Calculated properties

With r2SCAN, we obtain for MoAl2 (P4/mmm) an ab-plane ρ × λ of 15.00 10⁻¹⁶ Ω m² and a c-axis resistivity–mean free path product of 16.97 10⁻¹⁶ Ω m².

With MVS, we obtain for zinc-blende beryllia (-3% biaxial strain in the (001) plane) a computed lowest direct bandgap of 8.957 eV. Measurements on unstrained BeO (wurtzite, P63mc) find a band gap of 10.6 eV.

Calculations on Cu2SiTi (P4/mmm) with rev-vdW-DF2 yield a volume of 13.3 A^3/atom.

With MACE-MPA-0 (machine-learned potential), we obtain for Li2NaSb2Y (P-3m1) an elastic stiffness coefficient c44 of 32.84 GPa, a Poisson's ratio from the Hill-averaged bulk and shear moduli of 0.195, a longitudinal sound speed in the polycrystalline material of 4.268 km s⁻¹, an aggregate shear-wave velocity V_S of 2.627 km s⁻¹ and a Debye temperature derived from elastic moduli of 303.8 K.

With MACE-MPA-0+D3(BJ) (machine-learned potential), we obtain for Ga2O5Zn2 (R3m) (on the lattice of Cd2Ga2O5) (remark: without LO-TO splitting) a top zone-centre optical mode of 533 cm⁻¹.

With PET-OMAD-S (machine-learned potential), we obtain for CdHgSTe (Pmm2) a volume of 29.5 A^3/atom.

With PBEsol, we obtain for Cu2SSe3SnZn (Cm) a softest optical mode frequency at q = 0 (negative if unstable) of 58.22 cm⁻¹.

Calculations on Ag2Zn (Fmmm) with HSE06 yield a N(E) within ~0.2 eV of E_F of 0.246 states/eV per atom and a mean carrier speed at the Fermi energy of 12.82 10⁵ m/s.

With r2SCAN, we obtain for HfCuSi2 (P4/nmm) (-1.2% biaxial strain in the (001) plane) a softest optical mode frequency at q = 0 (negative if unstable) of 109.4 cm⁻¹.

Calculations on CsORb5Te2 (Cm) with PBEsol yield a K_0 of 15 GPa.

With PBEsol, we obtain for Al3NbRh2 (P4/mmm) (remark: without LO-TO splitting) a top zone-centre optical mode of 397 cm⁻¹.

With r2SCAN, we obtain for As3Cs2Mg4Na2Sb (I4mm) (-3.6% biaxial strain in the (001) plane, other dimensions held) a computed lowest direct bandgap of 1.431 eV.

With mBEEF, we obtain for Bi2O8SbV (I-4) (at 20 GPa) a volume of 11.8 A^3/atom.

With r²SCAN+rVV10, we obtain for BCaPt3 (P4mm) (remark: doubtful: it includes the strain energy of another functional's geometry) an enthalpy of formation of -0.76 eV per atom.

Calculations on Cd5S3SeTe (R3m) with PBEsol yield a volume of 27.1 A^3/atom.

With HSE06, we obtain for Ba2LuTaO6 (barium lutetium tantalate) (Fm-3m) (remark: doubtful: two programs disagree under PBEsol) a softest optical mode frequency at q = 0 (negative if unstable) of -46.11 cm⁻¹.

Calculations on AsF4K (C2) with QSGW yield a computed lowest direct bandgap of 9.847 eV.

With r2SCAN, we obtain for AuCa2Co3 (R-3m) (+1% biaxial strain in the (10-10) plane) a N(E) within ~0.2 eV of E_F of 0.592 states/eV per atom, a spin polarization P close to the Fermi level of -58.71 %, a maximum site-projected spin moment of 1.695 μB, a strain-induced change in total energy of 1.592 meV atom⁻¹ and an average in-plane normal stress (+ tensile, − compressive) of 1.445 GPa.

With HSE06, we obtain for Au2Ag3 (Immm) an enthalpy of formation of -0.06 eV per atom.

Calculations on GeMo (Pm-3m) (on the lattice of MoSi) with HSEsol (remark: doubtful) yield a mean carrier speed at the Fermi energy of 5.430 10⁵ m/s.

With r2SCAN, we obtain for Cd2LaPt2 (I4/mmm) a c-axis resistivity–mean free path product of 12.60 10⁻¹⁶ Ω m².

With MS-B86bl, we obtain for CaMg2S3 (Immm) (remark: doubtful) an average electron effective mass of 0.47 m_0.

With PBEsol, we obtain for Co2FeZn (P4/mmm) a K_0 of 197 GPa.

Calculations on Mg4RbSb3 (P4/mmm) (at 4 GPa) with optB86b-vdW yield a volume of 27.2 A^3/atom.